CeMoO4Br (Pc): theory against experiment

Volume. In the lab it is 16.33 Å³/atom (296 K, diffraction). Calculations give 16.46 Å³/atom with r2SCAN+U.